DFT results

In experiments on ZrO2 (P21/c), a = 5.148, b = 5.203, c = 5.316 Å (on the paper's own axes). We ran GGA-PBE on monoclinic ZrO2 [P21/c] and found that its lattice constant a is 5.190 Å, its lattice constant b is 5.243 Å and its lattice constant c is 5.379 Å.

We ran GGA-PBEsol on monoclinic SiGe [P2₁/m] (under +2% of biaxial strain in the (001) plane ({110} on the underlying cubic axes)) and found that its lattice constant a is 5.644 Å, its lattice constant b is 4.002 Å and its lattice constant c is 7.773 Å.

When ZnCdTe2 [R3m] is calculated with GGA-PBE, the lattice constant a is 4.519 Å and the lattice constant c is 22.27 Å.

We ran GGA-PBEsol on vanadium-site Ru in tetragonal rutile vanadium(IV) oxide (1 in 8) and found that its lattice constant a is 4.575 Å, its lattice constant c is 2.781 Å, its mean distance from the doped site to its 6 nearest neighbours is 1.984 Å and its change in volume per atom is 0.659 %.